CaMn2Sb2 (P-3m1, #164) was studied in DFT-HSE06, where its cell volume per atom equals 27.1 Å3/atom.
RbFe2Cl6 (P-6m2) was studied in r2SCAN+U, where its mass per unit volume equals 2.65 g/cm³ and its signed distance to the hull of all other phases (positive above) equals 39 meV/atom.
Within DFT-PBEsol, AgZnVO4 (Pc, #7) is found to have a mass per unit volume of 4.57 g/cm³.
Within r2SCAN+rVV10, ZnICl (Pmm2, #25) is found to have a calculated band gap of 2.28 eV.
Within DFT-r2SCAN, Ni5Be3 (P4/mmm, #123) is found to have a bulk elastic modulus of 204 GPa.
LaCBr (C2/m, #12) was studied in r2SCAN+rVV10, where its modulus of rigidity equals 15 GPa and its tensile modulus equals 38 GPa.
Within DFT-r2SCAN, ThAsS (P4/nmm) is found to have a net magnetic moment μ of 0.00 μ_B/atom.
CsCuHg2Se3 (Ama2, #40) was studied in r2SCAN+rVV10, where its net magnetic moment μ equals 0.00 μ_B/atom.
Within r2SCAN+rVV10, CsCl-type TlBr is found to have a calculated Eg (direct) of 2.18 eV. Experimentally, TlBr (Pm-3m) has a smallest direct gap of 3.05 eV (optical).
Ta3SI7 (P3m1, #156) was studied in r2SCAN+D3, where its E_exfol equals 20.2 meV/Å², its single-layer E_vac − E_VBM (E_vac − EF for a metal) equals 5.20 eV, its 2D magnetization M2D of a freestanding layer equals 0 μB per nm², its calculated smallest direct bandgap minus fundamental bandgap of an isolated layer equals 0.00 eV and its calculated band gap shift of the free-standing single layer relative to the bulk equals 0.17 eV.
Within r2SCAN+rVV10, Cs2Bi2ThSe6 (P-31m) is found to have a net magnetic moment μ of 0.00 μ_B/atom.
Within r2SCAN+rVV10, cotunnite-type BaCl2 is found to have a mass per unit volume of 3.99 g/cm³ and an E_coh of 4.65 eV per atom. When it is measured, the density is 3.9 g/cm³ (298 K) and the cohesive energy is 1282 kJ/mol (298 K, standard enthalpy of atomisation).
Within DFT-r2SCAN, NaBaYF6 (P-62c, #190) is found to have a net magnetic moment μ of 0.00 μ_B/atom.
Within r2SCAN with spin-orbit coupling, CsPbBi (C2221, #20) is found to have a r²SCAN band gap including spin–orbit coupling of 0.79 eV.
Within DFT-PBE, SnSO4 (C2221, #20) is found to have a formation energy of -1.33 eV per atom. Measurements on SnSO4 (Pnma) find a formation enthalpy of -887 kJ/mol (298.15 K).
Within DFT-r2SCAN, Na2OsTaO6 (P21/m, #11) is found to have a cell volume per atom of 11.3 Å3/atom.